Computed values

According to DFT-LDA, wolframite-type MoNiO4 (uud state) has a largest atomic spin magnetic moment of 1.189 μ_B and a ΔE with respect to the FM-start solution of -56.73 meV per Ni atom. Experiment gives MoNiO4 (C2/m) an ordered moment of 1.62 μB (for Ni, 1.5 K, neutron powder diffraction).
At the HSE06 hybrid DFT level, VAlO3 [C2/m, #12] (uud state) shows a largest atomic spin magnetic moment of 1.818 μ_B.
According to HSE06+D3(BJ), HfV3S5Te3 [P3m1] has a largest atomic spin magnetic moment of 1.387 μ_B.
According to HSE06 hybrid DFT, TiAlTa2O8 [I-4] (on the lattice of YAlTa2O8) has a largest atomic spin magnetic moment of 0.875 μ_B.
According to HSE06 hybrid DFT, zincblende MnTe ((111) in-plane biaxial strain of +1.5%, no out-of-plane cell relaxation) has a largest atomic spin magnetic moment of 4.553 μ_B. In experiments on unstrained MnTe (NiAs type, P63/mmc), the ordered moment is 5 μB (for Mn).
At the DFT (PBEsol) level, MnTcF6 [Fm-3m] (spins alternating (111) planes) shows a largest atomic spin magnetic moment of 4.408 μ_B.
At the HSE06 hybrid DFT level, WCoY2O6 [R-3, #148] shows a largest atomic spin magnetic moment of 2.020 μ_B.
At the PBEsol+SOC level, Ni3Mg5O8 [R-3m, #166] (uud state) shows a largest atomic spin magnetic moment of 1.535 μ_B, a maximum on-site orbital magnetic moment (absolute value) of 0.136 μ_B and a ΔE with respect to the FM-start solution of 18.66 meV per Ni atom.
At the HSE06 hybrid DFT level, MnCsC3N3 [Fm-3m, #225] (-0.75% axial strain in the [111] direction) shows a largest atomic spin magnetic moment of 1.800 μ_B.
According to HSE06 hybrid DFT, 2H-VTe2 [P6_3/mmc, #194] has a largest atomic spin magnetic moment of 1.493 μ_B.
According to DFT-LDA, Na2HgMnCl6 [R3] has a largest atomic spin magnetic moment of 4.183 μ_B, a magnetocrystalline anisotropy energy (positive for an easy axis) of -0.006 meV atom⁻¹, a MCA energy density (+ easy axis, − easy plane) of -0.046 MJ/m³ and an orbital moment m_orb of the most strongly magnetic element of 0.005 μ_B.
At the PBEsol+U level, Fe2Ba2O5 [P4/mmm, #123] (spiral order, spins rotating in 90° steps) shows a largest atomic spin magnetic moment of 3.691 μ_B. In the lab, BaFeO2.5 (monoclinic vacancy-ordered perovskite, P21/c) shows an ordered moment of 4.2 μB (for Fe, 300 K, neutron powder diffraction).
According to LDA+U, MnC2N2S2 [C2/m, #12] (spiral order, spins rotating in 120° steps) has a largest atomic spin magnetic moment of 4.476 μ_B and an E − E(FM start) of -33.02 meV per Mn atom. Measurements on MnC2N2S2 (C2/m) find an ordered moment of 4.02 μB (for Mn, 1.5 K, neutron powder diffraction).
At the HSE06 hybrid DFT level, LaVO3 [Imma] (on the lattice of LaCrO3) shows a largest atomic spin magnetic moment of 1.564 μ_B. In the lab, unstrained LaVO3 (phase not stated) shows an ordered moment of 1.31 μB (for V, 4.2 K).
According to DFT (PBEsol), Hf2FeKO6 [Amm2, #38] (remark: not the ground state) has a largest atomic spin magnetic moment of 3.891 μ_B.
At the DFT (PBE) level, Y3Ni4Si4 [Immm] shows a largest atomic spin magnetic moment of 0.000 μ_B.
According to DD-r2SCANH, MnLi2Cl4 [I-4, #82] (uud state) has a largest atomic spin magnetic moment of 4.577 μ_B.
According to PBEsol+U, Sr3Fe3Si2NbO14 [P321] (spins 120° order) (remark: doubtful: differences from other cells or methods may come from unequal k-meshes, smearings or other settings) has a largest atomic spin magnetic moment of 3.722 μ_B. Experiment gives Sr3Fe3Si2NbO14 (P321) an ordered moment of 3.87 μB (for Fe, 1.8 K, neutron powder diffraction).
At the vdW-DF-cx level, C16H28CuN2O2 [C2/c, #15] ((100) in-plane biaxial strain of -2.25%, no out-of-plane cell relaxation) shows a largest atomic spin magnetic moment of 0.497 μ_B.
At the r2SCAN meta-GGA level, VF3Cl [Pm-3m] shows a largest atomic spin magnetic moment of 1.794 μ_B.
According to DFT (PBEsol), Fe2Mn5Ni3 [C2/m] (on the lattice of Fe2Pt5Ni3) has a largest atomic spin magnetic moment of 3.466 μ_B.
According to HSE06 hybrid DFT, La4MnPdN4 [Cmmm] has a largest atomic spin magnetic moment of 3.861 μ_B.
According to DD-r2SCANH, C8H28F6N2O4V2 [P-1, #2] (under an applied pressure of 1 GPa) has a largest atomic spin magnetic moment of 1.100 μ_B.
According to rSCAN, CrGaB2O6 [R-3] (+2.25% uniaxial strain along [0001]) has a largest atomic spin magnetic moment of 2.744 μ_B.
At the r2SCAN+rVV10 level, ReTe2Cl12 [P-1, #2] shows a largest atomic spin magnetic moment of 2.394 μ_B.
According to r2SCAN meta-GGA, CrNa3Br6 [P-31c, #163] (with the lattice vectors of Na3CrCl6) has a largest atomic spin magnetic moment of 2.816 μ_B.
According to HSE06 hybrid DFT, LaMoO4 [I41/amd] (on the lattice of GdMoO4) has a largest atomic spin magnetic moment of 0.425 μ_B.
According to DFT (PBEsol), ErPtO2 [R-3m] (on the lattice of ErNiO2) has a largest atomic spin magnetic moment of 2.788 μ_B.
At the HSE06 hybrid DFT level, MnAs2O6 [P-31m, #162] shows a largest atomic spin magnetic moment of 4.631 μ_B.
According to HSE06 hybrid DFT, CrV3C2N2 [P-6m2] has a largest atomic spin magnetic moment of 1.215 μ_B.
At the DFT (PBEsol) level, RhCoCuF6 [P312, #149] (spiral order, spins rotating in 120° steps) shows a largest atomic spin magnetic moment of 2.620 μ_B and an energy relative to the state initialized with parallel spins of -1.853 meV per Co atom.
According to PBEsol+U, Ba3Fe3Si2TaO14 [P321, #150] (magnetic moments in a 120° arrangement) has a largest atomic spin magnetic moment of 3.693 μ_B and a total energy with respect to the ferromagnetically initialised state of -35.54 meV per Fe atom.